Simulation summary

Compound  Space group  System  Theory  Remark  Result  experiment
ordered InAs₀.₅Sb₀.₅  P3m1  neutral Sb vacancy (VSb), +1% biaxial (0001) strain, 36-atom supercell, elemental reference states  revPBE  doubtful: it includes the strain energy of another functional's geometry  defect formation energy 1.57 eV  -
IGZO  R3m  Al substitutional on Ga (AlGa), 1 of 4 replaced  PBE  -  substitution energy -2.79 eV  -
AgNiCuAl(110)  P4mm  slab thickness = 8.2 Å  PBEsol  doubtful  density of states within about 0.2 eV of the Fermi level 0.491 states/eV per atom  -
Pt2GeSi  Pmc21  -  LDA  -  density of states within about 0.2 eV of the Fermi level 0.228 states/eV per atom  -
InGaS3  Cm  (010) surface, 3.8 Å film  HSE06@PBE  -  calculated smallest direct gap 3.412 eV  bulk InGaS3 (P61): band gap = 2.73 eV (imaging spectroscopic ellipsometry)
In₂GaSb₃  P3m1  Pb substitutional on In (PbIn) (site 1 of 2), 1 of 8 replaced  PBE  doubtful: it includes the strain energy of another functional's geometry  substitution energy 0.75 eV  -
thiospinel ZnCo₂S₄  -  -  PBE  -  lattice constant a 9.638 Å  -
Mg₃SSe₂(11-20)  P3m1  slab thickness = 8.3 Å  r²SCAN  -  surface energy 0.56 J/m²  -
aluminum niobate(010)  Pbcn  slab thickness = 11.3 Å  r²SCAN  -  mean distance to the nearest neighbour 1.831 Å; distance between the film's outermost nuclei 10.08 Å; shortest distance between two atoms 1.764 Å  -
strontium zinc tungstate(010)  P2₁/c  slab thickness = 11.4 Å  PBE  -  mean distance to the nearest neighbour 2.015 Å; distance between the film's outermost nuclei 10.51 Å; shortest distance between two atoms 1.813 Å  -
ordered Hf₀.₆Zr₀.₄N  C2/m  -  PBE  -  lattice constant a 5.579 Å; lattice constant b 3.223 Å; lattice constant c 13.31 Å  -
ScSbSeTe₂  R3m  two-dimensional structure, number of layers: 1  PBE+D3(BJ)  doubtful  electron affinity 4.84 eV  -
Hf₂TiC₃  I4/mmm  neutral C self-interstitial (Cᵢ), pure-element reservoirs, 30-atom supercell  PET-OMAD-S (machine-learned potential)  -  defect formation energy 2.29 eV  -
La₃YO₆(11-20)  P3m1  slab thickness = 3.8 Å  PBEsol  -  ionization potential 4.23 eV  -
EuSrO₂  P4/mmm  -  PBE  -  volume 16.9 Å³ per atom  -
indium(III) bromide  C2/m  two-dimensional structure, number of layers: 1  PBEsol+D3  -  electron affinity 4.40 eV  -
Mg₂CdZnSO₃  Pm  -  PBEsol  -  bulk modulus 99 GPa  -
Ga₂AlSb₃  P3m1  -  r²SCAN  doubtful: it includes the strain energy of another functional's geometry  energy of formation -0.23 eV per atom  -
BAlNP(11-20)  R3m  slab thickness = 9.5 Å  SCAN  -  ionization potential 5.25 eV  -
tantalum diphosphide(100)  C2/m  slab thickness = 3.9 Å  PBEsol  -  mean distance to the nearest neighbour 2.310 Å; distance between the film's outermost nuclei 2.047 Å; shortest distance between two atoms 2.058 Å  -
molybdenum phosphide(11-20)  P-6m2  slab thickness = 4.8 Å  PBE  doubtful: it includes the strain energy of another functional's geometry  surface energy 2.33 J/m²  -
WPtPd(100)  Imm2  slab thickness = 5.5 Å  rev-vdW-DF2  -  density of states within about 0.2 eV of the Fermi level 0.536 states/eV per atom  -
ordered Mg₀.₂₅Zn₀.₇₅O(11-20)  R3m  slab thickness = 6.5 Å  PBEsol  -  mean distance to the nearest neighbour 1.902 Å; distance between the film's outermost nuclei 4.888 Å; shortest distance between two atoms 1.847 Å  -
TaNbC2  P-6m2  (11-20) surface, 4.5 Å film  LDA  -  density of states within about 0.2 eV of the Fermi level 0.607 states/eV per atom  -